First-principles data

SmBiW₂O₉ (samarium bismuth tungsten oxide) (No. 62) by r2SCAN meta-GGA => heat of formation -2.5 eV per atom
cubic O₃Y₂ (No. 206), single point on the r2SCAN geometry by PBE0 => calculated E_g 6.4 eV [experiment: band gap 5.6 eV (approximate value)]
Ca₃Fe₂O₁₂Si₃ (No. 230) by BEEF-vdW => polycrystalline shear modulus G 74.6 GPa, polycrystalline elastic modulus E 188 GPa, Poisson coefficient ν in the isotropic approximation 0.261, single-crystal elastic constant C11 237 GPa, single-crystal elastic constant C12 77.8 GPa, single-crystal elastic constant C13 77.8 GPa [experiment: shear modulus 90 GPa (andradite, garnet, single crystal, 298 K, 96 mol% andradite), C11 289 GPa (andradite, garnet, single crystal, 298 K, 96 mol% andradite), C12 92 GPa (andradite, garnet, single crystal, 298 K, 96 mol% andradite)]
CuAl2O4 (Fd-3m) by MS2 => heat of formation -2.4 eV per atom [experiment: formation enthalpy -1824 kJ/mol (powder, DSC of the reaction with CO)]
C14 Laves phase Fe₂Nb by HSE06+D3 => Nb spin moment 0.51 μ_B, Fe spin moment 3.02 μ_B
Sr5Nb4O15 (P-3c1) by DFT (PBE) => average volume per atom 14 A^3/atom [experiment: volume 13.30 Å³/atom (293 K, diffraction)]
berndtite (S₂Sn) (No. 164) by PBE+D3 => average volume per atom 23 A^3/atom
antifluorite Li₂Se by HSE06+D3 => calculated smallest valence-to-conduction band separation at the same k-point 4.83 eV
KGaSnSe₄ (potassium gallium tin selenide) (No. 23) by vdW-DF2 => heat of formation -0.7 eV per atom
C14 Cr₂Ti (No. 194) by BLYP => polycrystalline shear modulus G 56.7 GPa, polycrystalline elastic modulus E 154 GPa, Poisson coefficient ν in the isotropic approximation 0.359, single-crystal elastic constant C11 278 GPa, single-crystal elastic constant C12 134 GPa, single-crystal elastic constant C13 139 GPa
B2 RhY by PET-OMat (a learned potential that was trained on PBE), at its own relaxed structure and not DFT's => heat of formation -0.8 eV per atom [experiment: formation enthalpy -152 kJ/mol (298 K, high temperature calorimetry)]
zinc-blende CdTe by vdW-DF-cx => B_0 40 GPa [experiment: bulk modulus 42 GPa (cubic ZnS type, mean cation polyhedral modulus, equals crystal's by symmetry)]
As₂GeMn (No. 122), single point on the r2SCAN geometry by GLLB-SC => calculated E_g 1.8 eV
Cs2Hg3S4 (Ibam) by r2SCAN-L => average volume per atom 30 A^3/atom [experiment: volume 29.19 Å³/atom (293 K, diffraction)]
MgTa₂O₆ (magnesium tantalum oxide) (No. 136) by r2SCAN+D3 => ion-clamped dielectric constant 4.68
Tl₂Hg₃Se₄ (thallium mercury selenide) (No. 15), lattice parameters and atomic positions from r2SCAN+rVV10 by G0W0 from HSE06 => calculated smallest valence-to-conduction band separation at the same k-point 2.17 eV [experiment: optical gap 1.57 eV (at an unstated temperature)]
A15 Cr3Ga (Pm-3n) by rev-vdW-DF2 => net magnetization 0.0 μB/atom
In₂Li₂S₆Si (No. 9), single point on the r2SCAN geometry by HLE17 => calculated smallest valence-to-conduction band separation at the same k-point 2.82 eV [experiment: band gap 3.61 eV]
BaMn2Sb2 (I4/mmm) by PBE0 => calculated E_g 1.4 eV [experiment: band gap 0.41 eV (tetragonal ThCr2Si2-type, four-probe electrical resistivity)]
Cr2(SO4)3 (R-3) by DFT (PBEsol) => heat of formation -1.6 eV per atom [experiment: formation enthalpy -1.8442 eV/atom (298 K)]
olivine-type Cd₂GeO₄, single point on the r2SCAN geometry by LAK => calculated smallest valence-to-conduction band separation at the same k-point 1.90 eV
Na₂O₃S (No. 147) by PET-MAD (a learned potential that was trained on r2SCAN), at its own relaxed structure and not DFT's => average volume per atom 13 A^3/atom [experiment: volume 13.10 Å³/atom (diffraction)]
sylvanite AgAuTe₄ by rVV10 => single-crystal elastic constant C33 78.4 GPa, single-crystal elastic constant C44 14.9 GPa, single-crystal elastic constant C66 26.0 GPa
L12 Pt₃Tm by r2SCAN meta-GGA => lattice parameter a 4.056 Å [experiment: a = 4.04 Å (X-ray powder diffraction)]